First-principles data

With optPBE-vdW, we obtain for GaMnPd₂ [Fm-3m, no. 225] (remark: without LO-TO splitting) a top zone-centre optical mode of 200 cm-1.
Experimentally, Mg2O4Ti (alloy, Fd-3m) has a highest zone-centre phonon of 728 cm⁻¹ (Raman spectroscopy). With GGA-PBEsol, we obtain for Mg₂O₄Ti [P-3m1, no. 164] (remark: without LO-TO splitting) a top zone-centre optical mode of 757 cm-1.
Calculations on AgCs₄I₃ [Cmmm, no. 65] with r²SCAN (remark: without LO-TO splitting) yield a top zone-centre optical mode of 65 cm-1.
With r²SCAN, we obtain for MnIr2 [Cmmm] (remark: without LO-TO splitting) a top zone-centre optical mode of 260 cm-1.
Calculations on Mg₃SnTe₄ [P4/mmm, no. 123] with HSE12s (remark: without LO-TO splitting) yield a top zone-centre optical mode of 207 cm-1.
With PET-OMAD-S (machine-learned potential), we obtain for AlAsGa₂N₂ [Cm, no. 8] (in the Ga₂AlN₂P lattice) (remark: without LO-TO splitting) a top zone-centre optical mode of 676 cm-1.
Calculations on AgBa₂I₆Tl [R3, no. 146] with PET-MAD-S 1.6 (machine-learned potential) (remark: without LO-TO splitting) yield a top zone-centre optical mode of 104 cm-1.
With r²SCAN, we obtain for AcH₆Rh [R-3m, no. 166] (biaxially strained by -3% in the (0001) plane) (remark: without LO-TO splitting) a top zone-centre optical mode of 2020 cm-1.
With PET-OMat-S (machine-learned potential), we obtain for CN₃V₄ [Cmm2, no. 35] (remark: without LO-TO splitting) a top zone-centre optical mode of 684 cm-1.
With r²SCAN, we obtain for Ge₄Hf₄PdPt₃ [P-43m, no. 215] (remark: without LO-TO splitting) a top zone-centre optical mode of 212 cm-1.
With PET-OMAD-S (machine-learned potential), we obtain for Cu2InAlO4 [P2/m] (remark: without LO-TO splitting) a top zone-centre optical mode of 699 cm-1.
Calculations on SnH4 [C2/c] (at 2 GPa) with HSE06+D3 (remark: without LO-TO splitting) yield a top zone-centre optical mode of 1974 cm-1.
With EAM (force field), we obtain for Co₄Pd [Immm, no. 71] (remark: without LO-TO splitting) a top zone-centre optical mode of 284 cm-1.
Calculations on Rb2TeO2F4 [I4/m] with r²SCAN (remark: without LO-TO splitting) yield a top zone-centre optical mode of 832 cm-1.
Calculations on BaZnAgSnGe [Imm2] with r²SCAN (remark: without LO-TO splitting) yield a top zone-centre optical mode of 176 cm-1.
Experiment gives Si0.5Ge0.5 (diamond-type random alloy, Fd-3m) a highest zone-centre phonon of 490 cm⁻¹ (film, 300 K, Raman scattering). With r²SCAN, we obtain for zinc-blende GeSi (shear strain of +1.2% between the [001] and [110] directions) (remark: without LO-TO splitting) a top zone-centre optical mode of 418 cm-1.
With rVV10, we obtain for Mo₃Se₈W [P-6m2, no. 187] (+1.5% uniaxial deformation along [11-20], cell otherwise fixed) (remark: without LO-TO splitting) a top zone-centre optical mode of 328 cm-1.
With LDA, we obtain for L21 Co₂MnSb (remark: without LO-TO splitting) a top zone-centre optical mode of 244 cm-1.
Calculations on Al₂CuNi₄Zn [Cmmm, no. 65] with HSE (remark: without LO-TO splitting) yield a top zone-centre optical mode of 344 cm-1.
With LDA, we obtain for AgGaHg₂Te₄ [I-42m, no. 121] (remark: without LO-TO splitting) a top zone-centre optical mode of 210 cm-1.
Calculations on BeHSbSr [P3m1, no. 156] (+3% uniaxial deformation along [0001], cell otherwise fixed) with r²SCAN (remark: without LO-TO splitting) yield a top zone-centre optical mode of 1470 cm-1.
Calculations on Ir₃Zn [Cmmm, no. 65] with HSE12 (remark: without LO-TO splitting) yield a top zone-centre optical mode of 220 cm-1.
Calculations on AgAu₃Bi₂ [I4/mmm, no. 139] with HSE12s (remark: without LO-TO splitting) yield a top zone-centre optical mode of 129 cm-1.
Calculations on AlB2-type B₂Ti (biaxially strained by +2.4% in the (10-10) plane) with GGA-PBEsol (remark: without LO-TO splitting) yield a top zone-centre optical mode of 898 cm-1.
Calculations on Br₂CsIn [C2/c, no. 15] with PET-OMat-S (machine-learned potential) (remark: doubtful: it relaxed to a cell whose proportions differ from the given one's by over 8%; without LO-TO splitting) yield a top zone-centre optical mode of 93 cm-1.
Calculations on AsAuCO [P2₁/m, no. 11] (in the AgAsCO lattice) with r²SCAN+D3(BJ) (remark: without LO-TO splitting) yield a top zone-centre optical mode of 1991 cm-1.
Calculations on L12 AlNi₃ (under biaxial strain of +1.6% in the (001) plane, other dimensions fixed) with MACE-MPA-0 (machine-learned potential) (remark: without LO-TO splitting) yield a top zone-centre optical mode of 283 cm-1.
Calculations on AlMg₂NaS₄ [I-42m, no. 121] with vdW-DF3-opt2 (remark: without LO-TO splitting) yield a top zone-centre optical mode of 433 cm-1.
Experiment gives unstrained Te (crystalline tellurium, P3121) a highest zone-centre phonon of 142 cm⁻¹ (Raman scattering). Calculations on Te [P3₁21, no. 152] (shear strain of +3% between the [0001] and [1-100] directions) with vdW-DF3-opt1 (remark: doubtful: it relaxed to a cell whose proportions differ from the given one's by over 8%; without LO-TO splitting) yield a top zone-centre optical mode of 127 cm-1.
Calculations on AgAuCl₆ [P312, no. 149] (shear strain of +1.12% between the [0001] and [1-100] directions) with r²SCAN (remark: without LO-TO splitting) yield a top zone-centre optical mode of 304 cm-1.
Calculations on Al₂InO₆Sc [P-3m1, no. 164] (pressure: 4 GPa) with r²SCAN (remark: without LO-TO splitting) yield a top zone-centre optical mode of 820 cm-1.
Calculations on Ca6ZrSe8 [Fm-3m] (-1.5% biaxial strain in the (001) plane) with GGA-PBEsol (remark: without LO-TO splitting) yield a top zone-centre optical mode of 269 cm-1.